Within DFT-r2SCAN, the (11-20) surface of Ta₄ZnGaC₂ (P-6m2) (film thickness 4.6 Å) (remark: doubtful) is found to have a density of states within about 0.2 eV of the Fermi energy of 0.491 states/eV per atom.

The (110) surface of Nb2RhCo (P4/mmm) (7.9 Å film) was studied in DFT-r2SCAN, where its WF equals 4.16 eV.

Within DFT-PBEsol, the (110) surface of Cu5Al4 (I4/mmm) (16.7 Å film) is found to have a density of states within about 0.2 eV of the Fermi energy of 0.360 states/eV per atom.

Within BEEF-vdW, Sb replacing Ge (Sb_{Ge}) (site 1 of 4) in LaYNi₂Ge₄ (C2) (1 of 16 replaced) is found to have a density of states within about 0.4 eV of the Fermi energy of 0.440 states/eV per atom.

The (001) surface of PtAu₄Ag₄ (I4/mmm) (film thickness 6.2 Å) was studied in DFT-HSE06, where its computed energy gap equals 0.00 eV.

Within DFT-r2SCAN, La replacing Sr (La_{Sr}) in Ba₅Sr₂Ca₅ (C2/m) (1 of 6 replaced) is found to have a substitution energy of 0.49 eV.

FeGa₅ (I4/mcm) was studied in DFT-PBEsol, where its density of states within about 0.4 eV of the Fermi energy equals 0.589 states/eV per atom, its spin polarisation of the electronic states near the Fermi level equals -25.32 % and its maximum local spin moment equals 0.693 μ_B.

A thin (010)-oriented layer of MnPdTe₄ (~8 Å thick ({11-20} of the parent hexagonal lattice), outermost Mn replaced by Fe) was studied in HSE12s (remark: doubtful: this k-mesh is coarse for a metal), where its WF equals 4.96 eV.

The neutral Pt vacancy (V_{Pt}) (site 3 of 3) in Sr₂Pt₄Al₃Si (C222) (30-atom supercell, referenced to the pure elements) was studied in PET-MAD-S 1.6 (machine-learned potential), where its ΔEf equals 3.03 eV.

Within r2SCAN+D3(BJ), CdHgAsBr (Pmma) is found to have an E_form of -0.50 eV/atom.

The (010) surface of Ga₂BP₃ (Cm) (film thickness 5.4 Å) was studied in DFT-HSE06 (remark: doubtful: it includes the strain energy of another functional's geometry), where its surface formation energy equals 0.98 J/m².

Within HSE03, MnTeMoO6 (P21212) (remark: not the ground state) is found to have a maximum local spin moment of 4.394 μ_B.

Within DFT-HSE06, the (010) surface of KSnH (P2₁/m) (film thickness 6.9 Å) is found to have a surface formation energy of 0.27 J/m².

The (11-20) surface of MnMoP2 (P63/mmc) (8.0 Å film) was studied in DFT-r2SCAN (remark: doubtful: the cell isn't fully relaxed), where its net spin moment equals 0.74 μB per atom.

Cl substituting for Sb in zinc-blende GaSb (F-43m) (1 in 16) was studied in DFT-HSE06, where its computed widest band gap in the vicinity of the Fermi level equals 0.319 eV and its computed electronic gap between occupied and empty levels equals 0.000 eV. As measured, undoped GaSb (zincblende, F-43m) has a band gap of 0.7 eV (300 K).

BeHgS₂ (I-42d) was studied in MACE-MPA-0+D3(BJ) (machine-learned potential), where its E_form equals -0.65 eV/atom.